First-principles data

Crystal  Symmetry  System  Theory  Result  experiment
AlN  F-43m  at 6 GPa  DFT-HSE06  computed band gap 4.66 eV  AlN (zincblende, F-43m) at ambient pressure: band gap 5.34 eV
pyrochlore Lu<sub>2</sub>V<sub>2</sub>O<sub>7</sub>  -  -  PBEsol+U  maximum local spin moment 1.038 μ_B  ordered moment 0.95 μB (powder, for V, 5 K, SQUID saturation moment per V)